Calculated properties

AuYOS in Cmme, orthorhombic, under biaxial strain of +2% in the (001) plane by DFT-r2SCAN => V/N 18.0 A^3/atom
ZrSe2 in R-3m, rhombohedral by r2SCAN+D3(BJ) => V/N 26.2 A^3/atom
AuScHg in Cmcm, orthorhombic by DFT-PBEsol => V/N 19.2 A^3/atom
HgPb5Se3Te3 in P3m1, trigonal by MACE-MPA-0 (machine-learned potential) => V/N 31.8 A^3/atom
Si7Ge2Sn5 in R3m, at 2 GPa by DFT-r2SCAN => V/N 24.8 A^3/atom
Ba3Sr5Mg in Imm2 by DFT-r2SCAN => V/N 53.7 A^3/atom
NbMoCu2Al4 in C2 by DFT-PBEsol (remark: doubtful: it relaxed to a cell whose proportions differ from the given one's by over 8%) => V/N 14.4 A^3/atom
Cd5Se4Te in I4/mmm, tetragonal by DFT-PBEsol => V/N 23.4 A^3/atom
C6H4BBrO2 in C2/c, monoclinic by rVV10 => V/N 11.6 A^3/atom [experimental value: volume 12.09 Å³/atom (120 K, diffraction)]
C13H10N4Te5 in C2, monoclinic, under biaxial strain of +1.5% in the (010) plane by rVV10 => V/N 15.1 A^3/atom
Hg2Mg4STe5 in P3m1, trigonal by PET-MAD-S 1.6 (machine-learned potential) => V/N 25.9 A^3/atom
delafossite AlCuO2 in R-3m, rhombohedral by DFT-PBEsol => V/N 10.0 A^3/atom [experimental value: volume 10.04 Å³/atom (diffraction)]